orthorhombic Ti$_{3}$Re in Immm, No. 71; r2SCAN; energy of formation: -0.27 eV per atom
tetragonal Hf$_{2}$MoTl in P4/mmm, No. 123; r2SCAN; energy of formation: -0.13 eV per atom
delafossite silver indium oxide; r2SCAN+rVV10; energy of formation: -1.27 eV per atom
MgMnGe in P4/nmm; r2SCAN; energy of formation: -0.30 eV per atom
AlSiCN in P3m1; r2SCAN; energy of formation: -0.93 eV per atom
BaGa2SiSe6 in P1; r2SCAN; energy of formation: -1.05 eV per atom
orthorhombic Ho$_{3}$Pd$_{3}$Ga$_{8}$ in Immm, No. 71; r2SCAN; energy of formation: -0.77 eV per atom
monoclinic ScSe$_{3}$ in P2$_{1}$/m, No. 11; optB86b-vdW; energy of formation: -0.99 eV per atom
PbGe4O9 in C2; r2SCAN; energy of formation: -1.74 eV per atom
hexagonal CaAl$_{12}$O$_{19}$ (calcium hexaaluminate) in P6$_{3}$mc, No. 186; r2SCAN; energy of formation: -3.31 eV per atom [measured: CaAl12O19 (hibonite, P63/mmc): formation enthalpy -10700 kJ/mol, or -3.4669 eV/atom (298 K)]
wurtzstannite copper zinc silicon selenide; r2SCAN; energy of formation: -0.49 eV per atom
vaterite-type erbium orthoborate in C2/c, No. 15; r2SCANh; energy of formation: -3.46 eV per atom
cubic TlPaO$_{3}$ in Pm$\bar{3}$m, No. 221; PBEsol; energy of formation: -2.75 eV per atom
HfZr5Si4 in Amm2; r2SCAN; energy of formation: -0.91 eV per atom
rhombohedral CrFe$_{11}$Si$_{4}$ in R$\bar{3}$m, No. 166; r2SCAN; energy of formation: -0.17 eV per atom
tetragonal Cu$_{5}$S$_{4}$ in I$\bar{4}$2m, No. 121; r2SCAN; energy of formation: -0.27 eV per atom
hexagonal zinc sulfide; r2SCAN+rVV10; energy of formation: -0.97 eV per atom [measured: ZnS (zinc blende, F-43m): formation enthalpy -203 kJ/mol (298 K)]
MgSnAsP in I212121; r2SCAN+rVV10; energy of formation: -0.40 eV per atom
monoclinic gallium telluride; r2SCAN+rVV10; energy of formation: -0.42 eV per atom [measured: formation enthalpy -78.8 kJ/mol (298 K, calorimetry)]
monoclinic CsIn$_{5}$S$_{8}$ in C2/m, No. 12; r2SCAN+rVV10; energy of formation: -0.92 eV per atom
triclinic Cu$_{5}$O$_{2}$(AsO$_{4}$)$_{2}$ in P$\bar{1}$, No. 2; r2SCAN+U; energy of formation: -1.08 eV per atom
trigonal Ca$_{10}$(PO$_{4}$)$_{6}$S in P$\bar{3}$, No. 147; r2SCAN; energy of formation: -3.12 eV per atom
trigonal BiAlTeO$_{6}$ in P312, No. 149; r2SCAN+rVV10; energy of formation: -1.90 eV per atom
orthorhombic LiZn$_{3}$Ga in Cmcm, No. 63; r2SCAN; energy of formation: -0.12 eV per atom
orthorhombic Zr$_{3}$Pd$_{4}$Si$_{4}$ in Immm, No. 71; r2SCAN; energy of formation: -0.94 eV per atom
orthorhombic Li$_{2}$Si$_{2}$O$_{5}$ (lithium disilicate) in Pbcn, No. 60; HSE06; energy of formation: -2.73 eV per atom [measured: Li2Si2O5 (Ccc2): formation enthalpy -2560 kJ/mol, or -2.948 eV/atom (powder, 298.15 K, hydrofluoric acid solution calorimetry)]
Sr2RhO4 in I41/acd; r2SCAN; energy of formation: -2.22 eV per atom
Ga4GeSb2Se in I-42m; r2SCAN; energy of formation: -0.27 eV per atom
ScCuIn2 in Cmcm; r2SCAN+rVV10; energy of formation: -0.34 eV per atom
Al2GeTe in I-42d; HSE06+D3; energy of formation: -0.20 eV per atom
BeHgTe2 in I-42d, tetragonal; r2SCAN+rVV10; energy of formation: -0.30 eV per atom
orthorhombic FeSbO$_{4}$ (iron antimonate) in Cmmm, No. 65; r2SCAN+U; energy of formation: -1.69 eV per atom